FrMgSb (space group No. 129)
functional: r2SCAN+rVV10 shifted to the HSE06 gap
ordinary-ray index of refraction at a wavelength of 589 nm: 3.40
refractive index for 589 nm light polarised parallel to the c-axis: 3.19

KBa₂NpS₅ (space group No. 71)
functional: r2SCAN+rVV10
average QTAIM charge of K: 0.88 e
average QTAIM charge of Ba: 1.48 e
average QTAIM charge of Np: 2.02 e
average QTAIM charge of S: -1.17 e

silver zinc phosphate (space group No. 82)
functional: r2SCAN meta-GGA
bulk modulus: 82 GPa

V₆Cr₅Si (space group No. 71)
functional: r2SCAN+SOC
magnetic anisotropy constant K: 0.0083 MJ/m³
magnetic anisotropy ΔE: 0.0007 meV per magnetic atom
total spin magnetisation (μ₀M_spin): 0.07 T

CeRu₄Sb₁₂ (space group No. 204)
functional: r2SCAN meta-GGA
G-modulus: 59.1 GPa
modulus of elasticity: 149 GPa
Poisson's ratio σ: 0.26
theoretical density: 8.21 g/cc
hydrostatic bulk modulus: 103 GPa
AU: 0.31
measured: bulk modulus = 96.6 GPa (filled skutterudite, single crystal, 4.2 K, ultrasonic phase comparison)

La2Te2S (space group Cmc21)
functional: r2SCAN+rVV10
density-of-states mass of conduction electrons: 0.67 m₀
effective conduction band density of states (300 K): 1.4e+19 cm⁻³
energy distance from the lowest conduction band to the next: 0.59 eV
valence-band hole effective mass: 2.0 m₀
hole DOS effective mass: 3.3 m₀
VB effective density of states at 300 K: 1.5e+20 cm⁻³

Cs₂NiP₂S₆ (space group No. 14)
functional: r2SCAN+rVV10 shifted to the HSE06 gap
absorption threshold for vertical transitions at α = 1 μm⁻¹: 3.15 eV
calculated E_onset − Eg: 0.11 eV
absorption threshold for vertical transitions at α = 10 μm⁻¹: 3.53 eV
direct optical absorption coefficient α at λ = 589 nm: 0.00 per μm
theoretical maximum power conversion efficiency of a 0.5 μm thick solar cell from direct absorption: 2.3 %

AcCoOsO6 (space group P312)
functional: r2SCAN+U
unsigned on-site spin magnetic moment (Os, w/ SOC): 0.81 Bohr magnetons
total spin magnetic moment with spin-orbit coupling: 1.91 μB per formula unit